Comparing methods with experiment: lattice constant c

### matlockite-type BaHCl
| source | value | notes |
|---|---|---|
| measured | 7.202 Å | PbFCl type |
| measured | 7.188 Å | PbFCl type |
| DFT-PBEsol | 7.089 Å | calculated |
| DFT-r2SCAN | 7.234 Å | calculated |
| DFT-PBE | 7.283 Å | calculated |

### ZrFe6Ge6 (P6/mmm)
| source | value | notes |
|---|---|---|
| measured | 8.027 Å | 2 K, powder neutron diffraction |
| DFT-PBE | 8.098 Å | calculated |
| DFT-PBEsol | 7.963 Å | calculated |
| DFT-r2SCAN | 8.16 Å | calculated |

### LuBi2O4Br (P4/mmm)
| source | value | notes |
|---|---|---|
| measured | 9.12 Å | diffraction |
| DFT-PBEsol | 9.073 Å | calculated |
| DFT-PBE | 9.324 Å | calculated |

### 8H-SiC (P63mc)
| source | value | notes |
|---|---|---|
| measured | 20.147 Å | 8H1 (ccch stacking) |
| measured | 20.108 Å | 8H |
| measured | 20.146 Å | 8-layer polytype, diffraction |
| DFT-PBEsol | 20.14 Å | calculated |
| DFT-r2SCAN | 20.14 Å | calculated |
| DFT-PBE | 20.24 Å | calculated |
| DFT-HSE06 | 20.09 Å | calculated |